We ran MACE-MPA-0 (machine-learned potential) on orthorhombic GeNi and found that its cell volume per atom is 13.7 Å³ per atom. Experimentally, it has a volume of 13.40 Å³/atom (diffraction).
We ran AM05 on Cs4I3Br [Im-3m] and found that its formation enthalpy is -1.91 eV atom⁻¹.
When Ga substituting for Al (site 4 of 6) in Al8As7Bi [Pmm2] (1 in 16) is calculated with HSE06@PBE, the calculated largest energy gap near the Fermi level is 1.172 eV and the calculated E_LUMO − E_HOMO is 1.172 eV.
We ran MACE-MPA-0+D3(BJ) (machine-learned potential) on Al3GaO8Zn2 [R-3m] and found that its elastic stiffness coefficient c44 is 78.41 GPa, its ν_H is 0.295, its longitudinal sound speed in the polycrystalline material is 8.048 km s⁻¹, its aggregate shear-wave velocity V_S is 4.338 km s⁻¹ and its θ_D^el is 672.8 K.
When the Va_Ir^{0} defect in AgIrSi2 [Pmn2_1] (32-atom supercell) is calculated with r²SCAN, the density of states N(E) averaged over approximately E_F ± 0.4 eV is 0.296 states/eV per atom.
When the Ga2NP(11-20) surface [R3m] (t_film = 7.1 Å) is calculated with GGA-PBE, the calculated minimum direct energy gap is 1.026 eV.
When AlMn8Nb3 [P3m1] is calculated with r²SCAN (remark: doubtful), the calculated energy gap is 0.00 eV.
We ran r²SCAN on a neutral As vacancy in chalcopyrite BeSiAs2 [I-42d] (32-atom cell) and found that its mean outward relaxation of the nearest neighbours around the defect is 0.065 Å and its maximum host-atom displacement is 0.387 Å.
When the (001) surface of CdHfO3 [C2/m] (7.1 Å film) is calculated with GGA-PBE, the ionization energy is 6.19 eV.
We ran PBE+D3(BJ) on a neutral S vacancy (site 4 of 4) in HfZrS4 [P-3m1] (36-atom cell) and found that its mean outward relaxation of the nearest neighbours around the defect is 0.318 Å and its maximum host-atom displacement is 0.338 Å.
When the pyrite-type Se2Zn(110) surface (t_film = 9.0 Å) is calculated with PET-MAD-S 1.6 (machine-learned potential), the specific surface energy is 0.38 J m-2.
When a sheet of BP [P63/mmc] (5 layers) is calculated with HSE06, the electron affinity (EA) is 5.08 eV.